First-principles data

Within rVV10, C23H11F5O2S2 in P-1 is found to have a mean atomic volume of 10.5 Å³/atom. In the lab, it shows a volume of 11.21 Å³/atom (293 K, diffraction).
Within r2SCAN meta-GGA, hexagonal LuKTe₂ in P6₃/mmc is found to have a calculated lowest direct bandgap of 2.579 eV.
Within r2SCAN meta-GGA, monoclinic cesium uranyl chloride (Cs₂UO₂Cl₄) in C2/m (under biaxial strain of +0.75% in the (001) plane) is found to have a lowest zone-center optical phonon frequency (negative if imaginary) of 36.11 cm-1, a direction-averaged optical dielectric constant of 2.747 and an isotropically averaged refractive index n(λ → ∞) of 1.657. As measured, unstrained Cs2UO2Cl4 (C2/m) has a refractive index of 1.608 (at 589 nm, least principal value).
orthorhombic CoIr₂Fe in Pmmn was studied in r2SCAN meta-GGA, where its total magnetic moment per atom equals 1.03 μB per atom.
Within GGA-PBEsol, Ni3CuAl2 in P3m1 (-1.2% biaxial strain in the (11-20) plane) is found to have a calculated E_gap of 0.00 eV.
tetragonal Zn₃Sn₂MgO₆ in P4mm was studied in rev-vdW-DF2, where its formation energy per atom equals -1.48 eV per atom.
L21 AlCo₂Ta (under biaxial strain of -1% in the (110) plane) was studied in r2SCAN meta-GGA, where its total magnetic moment per atom equals 0.50 μB per atom. Experimentally, unstrained AlCo2Ta (L2_1, Fm-3m) has a saturation moment per atom of 0.375 μB.
Within GGA-PBEsol, LaYO3 in P-6m2 (-1.6% biaxial strain in the (0001) plane) is found to have a calculated lowest direct bandgap of 2.091 eV.
Within GGA-PBEsol, WPdNi2Ge2 in P4mm is found to have a lowest zone-center optical phonon frequency (negative if imaginary) of 89.30 cm-1.
Within HSE06 hybrid DFT, orthorhombic tungsten trioxide in Pbcn (under biaxial strain of -1% in the (001) plane) is found to have a calculated E_gap of 2.82 eV. As measured, unstrained WO3 (phase not stated) has a band gap of 2.8 eV (indirect, approximate).
Within HSE06 hybrid DFT, cubic Cr₂WNb in Fm3̄m is found to have a calculated E_gap of 0.00 eV.
trigonal In₄P in P3̄m1 was studied in PET-MAD-S 1.6 (machine-learned potential), where its incompressibility equals 43 GPa.
Within PBEsol+DMFT, tetragonal AlPt₂Pd₂ in I4/mmm is found to have a calculated E_gap of 0.00 eV.
tetragonal Al₄GaSb₂As₃ in I4̄m2 was studied in r2SCAN+D3(BJ), where its electron band mass equals 0.21 m₀.
monoclinic PtZr₇Si₈ in Cm was studied in r2SCAN meta-GGA, where its formation energy per atom equals -0.82 eV per atom.
Within GFN1-xTB (tight binding), orthorhombic Al₅InPAs₅ in Pmm2 is found to have a mean atomic volume of 22.2 Å³/atom.